Computed values

According to DFT (LDA), rock-salt TiN in Fm-3m (+1% uniaxial strain along [001], other dimensions held) has a density of states within about 0.2 eV of the Fermi level of 0.402 states/eV per atom, a mean Fermi velocity of 7.279 10⁵ m/s, an energy relative to the unstrained cell of 1.735 meV/atom and a uniaxial stress, positive in tension of 6.226 GPa.

At the DFT (r2SCAN) level, MnSbSe$_2$I in No. 12 (non-spin-polarized) shows a volume of 24.0 Å³/atom. In the lab, MnSbSe2I (C2/m) shows a volume of 27.15 Å³/atom (153 K, diffraction).

According to DFT (PBE), VRuSi in No. 189 has a net moment of 0.25 μB/atom.

At the DFT (PBEsol) level, alpha-quartz-type carbon dioxide shows a volume of 7.2 Å³/atom. When CO2 (Pa-3) is measured, the volume is 14.82 Å³/atom (150 K, diffraction).

At the DFT (r2SCAN) level, M'-YTaO4 in P2/c shows a volume of 12.3 Å³/atom. In the lab, it shows a volume of 12.22 Å³/atom (diffraction).

According to DFT (PBEsol), Ti2CN in Pmm2 has a density of states within about 0.4 eV of the Fermi level of 0.307 states/eV per atom and an energy relative to the Pmmm order of -10.80 meV/atom.

At the GFN1-xTB (tight binding) level, AlB$_3$N$_4$ in No. 25 (remark: doubtful: it relaxed to a cell whose proportions differ from the given one's by over 8%) shows a volume of 11.5 Å³/atom.

At the PET-MAD-S 1.6 (machine-learned potential) level, Cs$_4$WSeO$_6$ in No. 143 shows an elastic constant C44 of 5.51 GPa, a Poisson's ratio (Hill average) of 0.359, a longitudinal speed of sound in a polycrystal of 2.656 km/s, a transverse speed of sound in a polycrystal of 1.245 km/s and an elastic Debye temperature of 139.9 K.

At the DFT (PBE) level, bismuth titanate in No. 12 (pressure: 12 GPa) shows a lattice constant a of 5.387 Å, a lattice constant b of 5.342 Å, a lattice constant c of 16.08 Å, a density of 8.514 g/cm³, a mean distance to the nearest neighbour of 1.991 Å and a shortest distance from O to its first shell of neighbours of 1.756 Å. Experiment gives Bi4Ti3O12 (phase not stated) at ambient pressure a density of 7.85 g/cm³ (298 K, orthorhombic crystals).

According to GW (G0W0 from PBE), Cs$_3$ClBr$_2$ in No. 187 has a calculated smallest direct gap of 6.818 eV.

According to DFT (PBEsol), Cd$_3$HgS$_2$Se$_2$ in No. 25 (+1.5% (100) biaxial strain) has a volume of 26.9 Å³/atom.

According to hybrid DFT (HSE06), MgZnO$_2$ in No. 115 has a calculated band gap of 3.41 eV. When Mg0.5Zn0.5O (alloy) is measured, the band gap is 4.5 eV (film, metastable solid solution).

According to MACE-MPA-0 (machine-learned potential), Pd$_2$CoNiSn$_2$Si$_2$ in No. 6 has an energy of formation of -0.27 eV/atom.

According to DFT (PBE), HgZnS2 in R3m (at 4 GPa) has a lattice constant a of 3.937 Å, a lattice constant c of 19.70 Å, a density of 6.219 g/cm³, a mean distance to the nearest neighbour of 2.369 Å, a shortest distance from Zn to its first shell of neighbours of 2.300 Å and a longest distance from Zn to its first shell of neighbours of 2.372 Å.

According to DFT (PBE), Ba$_2$ZrTiO$_6$ in No. 38 (+1% axial strain in the [100] direction) has a hole mass (harmonic mean over directions) of 1.276 m_e, an energy relative to the unstrained cell of 0.867 meV/atom and a uniaxial stress, positive in tension of 2.026 GPa.

According to DFT (LDA), BaSrTi2O6 in Fm-3m (+3% biaxial strain in the (001) plane) has a density of 5.555 g/cm³, a mean distance to the nearest neighbour of 2.130 Å, a shortest distance from Ti to its first shell of neighbours of 1.921 Å, a longest distance from Ti to its first shell of neighbours of 2.013 Å and a strain normal to the (001) plane of -1.737 %.